## monoclinic BrIZr (P2₁/m), gap: HSE06, wavelength: 589, thickness: 500
r2SCAN+rVV10 results
calculated EP at the smallest direct gap: 0.03 eV

## tetragonal GdKS₄Sr₂ (I4/mmm)
r²SCAN results
average volume per atom: 26.7 Å3/atom

## S₄Sc₂Zn thiospinel
B3LYP results
average volume per atom: 21.5 Å3/atom

## TiTaP (Pnma)
GGA-PBE results
formation energy: -0.93 eV per atom

## orthorhombic Ge₂Hf₃Ir₃ (Cmcm)
r²SCAN results
formation energy: -0.79 eV per atom

## KAgCd3S4 (Cm)
HSE results
calculated direct band gap: 1.66 eV

## orthorhombic AuRbSe (Cmcm)
r2SCAN+rVV10 results
average volume per atom: 31.4 Å3/atom
lab value: volume = 31.76 Å³/atom (diffraction)

## Nb4In2C3 (P-3m1)
a learned potential, which relaxed it where DFT didn't results
volume after relaxation with a machine-learning potential only: 14.33 Å3/atom
ΔEf (MLIP-only relaxation): -0.562 eV per atom
energy above the hull after geometry optimization with a machine-learning force field alone: 28 meV/atom